- HfCuGa2 (space group Cmcm), at 2 GPa: r²SCAN+D3(BJ) mean density of states in a window of roughly ±0.2 eV centred on EF 0.419 states/eV per atom
- Rh2Ag (space group P-3m1), on the lattice of Rh2Pd: DFT (r2SCAN) mean density of states in a window of roughly ±0.2 eV centred on EF 1.062 states/eV per atom, average band velocity magnitude at EF 4.009 10⁵ m/s
- PtRhNiAl₃ (space group No. 99), +1.2% axial strain in the [110] direction: v2-sregTM mean density of states in a window of roughly ±0.2 eV centred on EF 0.393 states/eV per atom
- ZrRuFeAl (space group No. 216): TM mean density of states in a window of roughly ±0.2 eV centred on EF 0.977 states/eV per atom, average band velocity magnitude at EF 2.504 10⁵ m/s, spin polarization around the Fermi energy -61.55 %, maximum atom-resolved spin moment 0.723 μB
- NaSnBi (space group No. 186): DFT (LDA) mean density of states in a window of roughly ±0.2 eV centred on EF 0.136 states/eV per atom
- Au₂AgCu₂In (space group No. 187): MS2 mean density of states in a window of roughly ±0.2 eV centred on EF 0.297 states/eV per atom
- CrNi₆Bi (space group No. 123): MVS mean density of states in a window of roughly ±0.2 eV centred on EF 1.244 states/eV per atom, spin polarization around the Fermi energy 34.97 %, maximum atom-resolved spin moment 2.884 μB
- CoNi₃Si₂ (space group No. 187): DFT (r2SCAN) mean density of states in a window of roughly ±0.2 eV centred on EF 0.615 states/eV per atom
- FePt₂Ni (space group No. 123), +1.5% equibiaxial strain in (001), other strain components zero: DFT (LDA) mean density of states in a window of roughly ±0.2 eV centred on EF 0.944 states/eV per atom, average band velocity magnitude at EF 2.984 10⁵ m/s, spin polarization around the Fermi energy -56.50 %, maximum atom-resolved spin moment 3.105 μB
- L10 FeNi (space group No. 123): WC mean density of states in a window of roughly ±0.2 eV centred on EF 0.642 states/eV per atom, average band velocity magnitude at EF 4.481 10⁵ m/s, spin polarization around the Fermi energy -23.86 %, maximum atom-resolved spin moment 2.518 μB [experimental value: FeNi (alloy, Fm-3m): ordered moment 2.6 μB (for Fe, neutron diffuse scattering)]
- Zn4HgO5 (space group C2/m): DFT-PBEsol mean density of states in a window of roughly ±0.2 eV centred on EF 0.106 states/eV per atom
- BaYPdNiO5 (space group P4mm), at 5 GPa: DFT (LDA) mean density of states in a window of roughly ±0.2 eV centred on EF 0.274 states/eV per atom
- Ti₂NiZn₅ (space group No. 139): DFT (LDA) mean density of states in a window of roughly ±0.2 eV centred on EF 0.701 states/eV per atom
- NbPtCu₄ (space group No. 216), +3.6% equibiaxial strain in (001), other strain components zero: DFT (r2SCAN) mean density of states in a window of roughly ±0.2 eV centred on EF 0.583 states/eV per atom, E(ε) − E(0) 42.74 meV per atom, average of the two in-plane principal stresses (tension taken as positive) 13.79 GPa
- TaCu₅ (space group No. 189): MS-B86bl mean density of states in a window of roughly ±0.2 eV centred on EF 0.423 states/eV per atom
- CuAgSn (space group No. 166): SOGGA11 mean density of states in a window of roughly ±0.2 eV centred on EF 0.337 states/eV per atom
- CrTi2HfN4 (space group R3m), at 8 GPa: OFR2 mean density of states in a window of roughly ±0.2 eV centred on EF 0.307 states/eV per atom, spin polarization around the Fermi energy -23.33 %, maximum atom-resolved spin moment 2.226 μB
- AlNbCN (space group No. 12): DFT (r2SCAN) mean density of states in a window of roughly ±0.2 eV centred on EF 0.252 states/eV per atom
- In2Al2N3Sb (space group R3m): OFR2 mean density of states in a window of roughly ±0.2 eV centred on EF 0.190 states/eV per atom
- Sc₄FeIr (space group No. 123): WC mean density of states in a window of roughly ±0.2 eV centred on EF 0.683 states/eV per atom
- Ti2Al7 (space group Fmmm): DFT-PBEsol mean density of states in a window of roughly ±0.2 eV centred on EF 0.537 states/eV per atom, Hill shear modulus 55.06 GPa, polycrystalline Young's modulus (Hill) 140.4 GPa, Poisson's ratio (Hill) 0.275, longitudinal sound speed in the polycrystalline material 7.315 km s⁻¹, isotropic aggregate VS 4.076 km s⁻¹
- Y₄SiGeS₂ (space group No. 65): DFT (r2SCAN) mean density of states in a window of roughly ±0.2 eV centred on EF 0.158 states/eV per atom
- KAgCl₃ (space group No. 167): DFT-PBEsol mean density of states in a window of roughly ±0.2 eV centred on EF 0.254 states/eV per atom
- ScRh₂CuB (space group No. 123): DFT (r2SCAN) mean density of states in a window of roughly ±0.2 eV centred on EF 0.309 states/eV per atom